Computed values

BeAu2I3Br (Cm) by DFT (r2SCAN) (remark: doubtful: this method may have relaxed the cell to another structure than the given one) => me* 0.38 mₑ
BaCaMo4O8 (Amm2, no. 38) by PET-OMat-S (machine-learned potential) (remark: doubtful: it relaxed to a cell whose proportions differ from the given one's by over 8%) => bulk modulus B 133 GPa
D022 MoNi3 (I4/mmm) by DFT (r2SCAN) => Debye characteristic temperature from elastic data 480.5 K
CaTlSbI4Br2 (C2, no. 5) by DFT (r2SCAN) => lowest optical phonon frequency at Γ (imaginary shown as negative) 18.82 cm-1, relative permittivity εr (electronic contribution, averaged over directions) 4.550, long-wavelength refractive index n∞ averaged over polarisation directions 2.133
Na4H2O2BrCl (Pm), -3% uniaxial strain along [010], other dimensions held by HSE06+BSE => ground-state direct-exciton binding energy 0.775 eV, optical gap (lowest bright exciton) 4.014 eV, n at 589 nm including e–h interaction 1.772
Ga2SSe2 (Cm, no. 8) by PET-OMAD-S (machine-learned potential) => enthalpy of formation -0.6 eV per atom
scheelite-type lutetium orthovanadate, biaxially strained by +1% in the (110) plane, cell otherwise fixed by DFT-PBEsol (remark: without LO-TO splitting) => highest Γ-point phonon frequency 818 cm-1; vs measured: unstrained LuVO4 (I41/a): highest zone-centre phonon = 830 cm⁻¹ (Raman)
SbNO (Cc, no. 9), ε_biax = +0.5% in the (001) plane by DFT (r2SCAN) => lowest optical phonon frequency at Γ (imaginary shown as negative) 132.7 cm-1, relative permittivity εr (electronic contribution, averaged over directions) 3.895, long-wavelength refractive index n∞ averaged over polarisation directions 1.974
Hf2RhNi (P4/mmm, no. 123) by optB86b-vdW (remark: without LO-TO splitting) => highest Γ-point phonon frequency 166 cm-1
TaRu2In (Fm-3m, no. 225) by DFT-PBEsol (remark: without LO-TO splitting) => highest Γ-point phonon frequency 226 cm-1
EuZnSi (P6_3/mmc, no. 194) by PBEsol+SOC => electronic DOS in a window of about ±0.2 eV centered on the Fermi energy 1.726 states/eV per atom, maximum site-projected spin moment 6.470 Bohr magnetons, largest single-atom μ_orb (magnitude) 0.479 Bohr magnetons
SrTeF6 (Fm-3m, no. 225) by DFT (r2SCAN) => me* 1.16 mₑ
Co3Si (P6_3/mmc, no. 194), +2.4% uniaxial deformation along [0001], cell otherwise fixed by GFN1-xTB (tight binding) (remark: without LO-TO splitting) => highest Γ-point phonon frequency 366 cm-1
Nb2VAlN2 (Imm2, no. 44) by r2SCAN+SOC (remark: doubtful: the average over energy may be far from the value at the Fermi level itself, and can even change the other way) => electronic DOS in a window of about ±0.2 eV centered on the Fermi energy 0.576 states/eV per atom
Ag4CaSb2 (R-3m) by DFT (r2SCAN) => electronic DOS in a window of about ±0.2 eV centered on the Fermi energy 0.139 states/eV per atom
SrCaAg4S4 (C2/m, no. 12) by hybrid DFT (HSE06) => density 5.263 g cm⁻³, mean NN distance 2.691 Å, a 15.68 Å, b lattice parameter 4.253 Å, c-axis lattice parameter 7.363 Å, β angle of the conventional unit cell 118.0 degrees
Ta4ZnAlN2 (P-6m2, no. 187) by r2SCAN+D3(BJ)-ATM+SOC => electronic DOS in a window of about ±0.2 eV centered on the Fermi energy 0.371 states/eV per atom
HgZnCdSe3 (Cc, no. 9), [010] axis strained uniaxially by +2% by DFT (r2SCAN) (remark: without LO-TO splitting) => highest Γ-point phonon frequency 204 cm-1
BaSr3Ti4O12 (P4/mmm, no. 123) by HSE12s => calculated minimum direct band gap 3.816 eV; vs measured: Ba0.25Sr0.75TiO3 (alloy, Pm-3m): band gap = 3.4 eV (film, UV-vis spectrophotometry)
BaMg2Sb2 (I4/mmm, no. 139) by DFT-PBEsol => mean atomic volume 30 A^3/atom; vs measured: BaMg2Sb2 (P-3m1): volume = 31.92 Å³/atom (diffraction)
NbRh2Pd (P4/mmm, no. 123) by DFT-PBEsol => C13 202.3 GPa, C33 391.7 GPa, C44 165.7 GPa, orientationally averaged unscreened plasma frequency 4.794 eV, intraband plasma energy for polarisation parallel to the basal plane 4.899 eV, Drude plasma energy ħω_p along the c axis 4.577 eV
LaTlSe2 (R-3m) by DFT (r2SCAN) => hole effective mass mh* harmonically averaged over directions 0.361 mₑ, modulus of rigidity (Hill average) 20.47 GPa, Young's modulus E in the Hill approximation 52.12 GPa, C11 70.00 GPa, C12 22.79 GPa
NbV3Au4 (I4/mmm, no. 139) by DFT (LDA) (remark: doubtful: it includes the strain energy of another functional's geometry) => mixing enthalpy with respect to P4/mmm NbAu and P4/mmm VAu 66.37 meV per atom
YV2Sn2 (I4/mmm, no. 139) by DFT (LDA) => calculated energy gap 0.0 eV
black phosphorus, [100] axis strained uniaxially by -2.25% by rVV10 (remark: without LO-TO splitting) => highest Γ-point phonon frequency 465 cm-1; vs measured: unstrained P (orthorhombic A17 black phosphorus, Cmce): highest zone-centre phonon = 467 cm⁻¹ (Raman)
RbLuSe2 (R-3m) by PET-OMAD-S (machine-learned potential) => mean atomic volume 29 A^3/atom; vs measured: volume = 29.06 Å³/atom (153 K, diffraction)
GeSi3 (Cm, no. 8) by PET-MAD-S 1.6 (machine-learned potential) (remark: without LO-TO splitting) => highest Γ-point phonon frequency 495 cm-1; vs measured: Si0.75Ge0.25 (diamond-type random alloy, Fd-3m): highest zone-centre phonon = 502 cm⁻¹ (film, 300 K, Raman scattering)
palladium dioxide (PdO2) (P6_3mc, no. 186), ε_biax = +1% in the (0001) plane by M06-SX => calculated minimum direct band gap 3.371 eV
ZnInGaTeS3 (P1, no. 1) by MACE-MPA-0 (machine-learned potential) => bulk modulus B 40 GPa
ZrIr2Zn (P4/mmm), +0.75% biaxial strain in the (110) plane by DFT (LDA) => calculated energy gap 0.0 eV
Cu2HgSnS4 (I-42m), -0.8% uniaxial strain along [100] by MACE-MPA-0 (machine-learned potential) => lowest optical phonon frequency at Γ (imaginary shown as negative) 45.22 cm-1
wolframite-type gallium tantalate, ε_biax = -1.2% in the (001) plane by evGW@r2SCAN => calculated energy gap 6.0 eV; vs measured: unstrained GaTaO4 (P2/c): band gap = 4.61 eV (powder, diffuse reflectance)